First-principles data

hcp cadmium metal (space group P6_3/mmc), +2% biaxial strain in the (0001) plane, other dimensions held by MACE-MPA-0 (machine-learned potential) (remark: without LO-TO splitting) -> highest zone-center phonon 80 cm⁻¹
niobium monophosphide (NbP) (space group I4_1md) by MACE-MPA-0 (machine-learned potential) (remark: without LO-TO splitting) -> highest zone-center phonon 280 cm⁻¹; vs lab value: highest zone-centre phonon = 389.2 cm⁻¹ (non-centrosymmetric body-centred tetragonal (NbAs type), single crystal, 300 K, polarized micro-Raman)
NaLiTa2O6 (space group P4/mmm) by SevenNet-0 (machine-learned potential) (remark: without LO-TO splitting) -> highest zone-center phonon 930 cm⁻¹
ordered W0.5Mo0.5SSe, ultrathin sheet by r2SCAN (remark: without LO-TO splitting) -> highest zone-center phonon 407 cm⁻¹